compound; space group; case; functional; remark; result; measured
PbS; -; freestanding sheet; DFT (PBE); -; EA 2.87 eV; -
rock salt MgS; No. 225; -; BLYP+D3; -; mean atomic volume 18.3 Å³ per atom; volume 17.61 Å³/atom (diffraction)
LaPb2TaO6; No. 12; +2.4% biaxial strain in the (001) plane; r2SCAN meta-GGA; -; "lattice parameter a 10.31 Å; lattice constant b 6.045 Å; c lattice constant 6.140 Å; density ρ 8.781 g/cm³; average nearest-neighbor distance 2.152 Å; shortest Ta nearest-neighbour distance 1.986 Å"; -
RbC8; No. 191; +2% biaxial strain in the (0001) plane; DFT (PBEsol); -; "lattice parameter a 5.058 Å; c lattice constant 5.506 Å; density ρ 2.472 g/cm³; average nearest-neighbor distance 1.643 Å; shortest Rb nearest-neighbour distance 3.117 Å; distance from rubidium to the furthest atom in its first coordination sphere 3.117 Å"; -
PbSi4C7; No. 174; -; PBE+D3(BJ); -; "lattice parameter a 5.343 Å; c lattice constant 6.545 Å; density ρ 4.142 g/cm³; average nearest-neighbor distance 1.699 Å; shortest C nearest-neighbour distance 1.441 Å; distance from carbon to the furthest atom in its first coordination sphere 1.798 Å"; -
Ca3FeN3; No. 176; -; SCAN; -; maximum local spin moment 2.058 μB; -
VPtSe4; No. 10; on the lattice of VPtS4; DFT-LDA; -; net magnetic moment μ 0.18 μ_B/atom; -
PdAuPb4; No. 97; +2.4% biaxial strain in the (001) plane; DFT (PBE); -; mean atomic volume 26.1 Å³ per atom; -
AuB3O6; No. 5; on the lattice of LaB3O6; MACE-MPA-0 (machine-learned potential); -; lowest q = 0 optical phonon frequency ν_opt (minus sign if imaginary) 66.90 cm^-1; -
Fe3Co2Ni; No. 164; +0.75% biaxial strain in the (0001) plane; EAM (force field); -; "strain energy 1.477 meV atom⁻¹; average in-plane normal stress (+ tensile, − compressive) 2.700 GPa"; -
Co3Pd3Sb2; No. 99; -; SCAN; -; "density of states within about 0.2 eV of the Fermi energy 0.588 states/eV per atom; spin polarization near the Fermi level -15.52 %; maximum local spin moment 1.839 μB"; -
MnFePdNi5; P4/mmm; -; MACE-MPA-0 (machine-learned potential); -; lowest q = 0 optical phonon frequency ν_opt (minus sign if imaginary) 129.8 cm^-1; -
GaF3; R-3c; on the lattice of AlF3; HSE06@PBE; -; calculated bandgap 7.23 eV; unstrained GaF3 (R-3c): band gap 9.8 eV
FeO; No. 225; +0.8% biaxial strain in the (111) plane; r2SCAN meta-GGA; -; net magnetic moment μ 2.00 μ_B/atom; -
ordered LiTa0.5Nb0.5O3; No. 148; at 6 GPa; DFT (PBEsol); doubtful; hole conductivity effective mass (directional harmonic mean) 1.601 m₀; -
AlB4N3P2; No. 8; -; r2SCAN+D3(BJ); -; "lattice parameter a 7.797 Å; lattice constant b 6.879 Å; c lattice constant 4.944 Å; density ρ 2.296 g/cm³; average nearest-neighbor distance 1.568 Å; β angle of the conventional unit cell 108.2 deg"; -
orthorhombic tridymite (SiO2); No. 20; -; r2SCAN meta-GGA; -; "lowest q = 0 optical phonon frequency ν_opt (minus sign if imaginary) 51.06 cm^-1; mean clamped-ion dielectric constant 2.153; directionally averaged long-wavelength refractive index 1.467"; "SiO2 (amorphous): electronic permittivity 2.13 (293 K, square of refractive index); SiO2 (amorphous, fused silica glass): refractive index 1.458 (at 589 nm)"
ZnRh2O4 spinel; -; -2% biaxial strain in the (001) plane; DFT (PBE); -; "density ρ 7.089 g/cm³; average nearest-neighbor distance 2.024 Å; shortest Rh nearest-neighbour distance 2.052 Å; distance from rhodium to the furthest atom in its first coordination sphere 2.065 Å; ε⊥ (normal to the (001) plane) 2.221 %"; -
ReSSe; No. 187; -; r2SCAN+D3(BJ); -; mean atomic volume 19.1 Å³ per atom; -
BeZnSe2; No. 156; +1.5% shear strain between [1-100] and [0001]; DFT (PBEsol); -; "strain energy 0.433 meV atom⁻¹; shear stress component 0.466 GPa"; -
Be2C; Fm-3m; +2.4% biaxial strain in the (110) plane, other dimensions held; DFT (PBEsol); -; εs 16.0; -
ZrSnS4; -; sheet; DFT (PBE); -; lowest q = 0 optical phonon frequency ν_opt (minus sign if imaginary) 29.72 cm^-1; -
L10 CoPt; No. 123; -; revPBE; -; "density of states within about 0.2 eV of the Fermi energy 1.052 states/eV per atom; ⟨vF⟩ 4.032 10⁵ m/s; spin polarization near the Fermi level -62.36 %; maximum local spin moment 1.879 μB"; ordered moment 1.7 μB (for Co, on a powder)
Ni4ZnAl3; P4/mmm; -; PET-OMat-S (machine-learned potential); -; mean atomic volume 12.0 Å³ per atom; -
SnHf3O8; No. 156; -1% biaxial strain in the (10-10) plane; DFT (PBEsol); -; "c lattice constant 10.19 Å; density ρ 3.686 g/cm³; average nearest-neighbor distance 1.924 Å; shortest Hf nearest-neighbour distance 1.917 Å; distance from hafnium to the furthest atom in its first coordination sphere 1.935 Å; ε⊥ (normal to the (10-10) plane) 1.439 %"; -
CuGaO2; No. 156; at 2 GPa; SevenNet-l3i5 (machine-learned potential); -; mean atomic volume 12.1 Å³ per atom; CuGaO2 (R-3m) at ambient pressure: volume 11.32 Å³/atom (diffraction)
γ-TiAl; P4/mmm; -; TPSS; -; calculated bandgap 0.00 eV; TiAl (phase not stated): band gap 0 eV (metallic, no gap)
NbW3Se8; No. 25; -2% biaxial strain in the (010) plane; PBE+D3(BJ); -; "lattice parameter a 3.251 Å; lattice constant b 12.76 Å; c lattice constant 5.632 Å; density ρ 9.075 g/cm³; average nearest-neighbor distance 2.532 Å; shortest Se nearest-neighbour distance 2.525 Å"; -
Sc2O3; No. 167; at 15 GPa; DFT (PBEsol); -; mean atomic volume 10.7 Å³ per atom; Sc2O3 (Ia-3) at ambient pressure: volume 11.92 Å³/atom (diffraction)
Fe7Co; No. 229; -2.4% biaxial strain in the (001) plane; DFT (PBEsol); -; "density of states within about 0.2 eV of the Fermi energy 0.886 states/eV per atom; spin polarization near the Fermi level 28.95 %; maximum local spin moment 2.310 μB; average in-plane normal stress (+ tensile, − compressive) -7.361 GPa"; -
ordered W0.125Mo0.875N; No. 8; +1.5% biaxial strain in the (010) plane; r2SCAN meta-GGA; -; mean atomic volume 10.3 Å³ per atom; -
BiSbSeTe2; -; sheet; DFT (PBEsol); without LO-TO splitting; highest optical phonon frequency at Γ 179 cm^-1; -